DFT results

Task: estimate the PET-OMAD-S+D3(BJ) (machine-learned potential) result for ordered AlTe₀.₅Se₀.₂₅S₀.₂₅ (space group P3m1, #156).
Answer: lowest optical phonon at the zone centre (negative if imaginary) 33.62 cm⁻¹

Q: What does PBEsol give for HfZr₂Al₂N₅ (space group R3̄m, #166)?
A: The density is 7.712 g/cm³, the mean distance to the nearest neighbour is 2.134 Å, the lattice constant a is 3.071 Å, the lattice constant c is 38.36 Å and the mean distance from the Al site to its 6 nearest neighbours is 2.094 Å.

When PtTe2 (P-3m1) is measured, the formation enthalpy is -81 kJ/mol (powder, 298.15 K, calorimetry).
Q: What does vdW-DF give for moncheite (platinum ditelluride) (remark: doubtful: it relaxed to a cell whose proportions differ from the given one's by over 8%)?
A: The energy of formation is -0.3 eV/atom.

Task: estimate the PBE result for In8TeSeS6 (space group Cm) (-0.5% biaxial strain in the (010) plane).
Answer: lattice constant a 10.00 Å, lattice constant b 8.177 Å, lattice constant c 11.81 Å, density 4.958 g/cm³, mean distance to the nearest neighbour 2.577 Å and shortest distance from Se to its first shell of neighbours 2.666 Å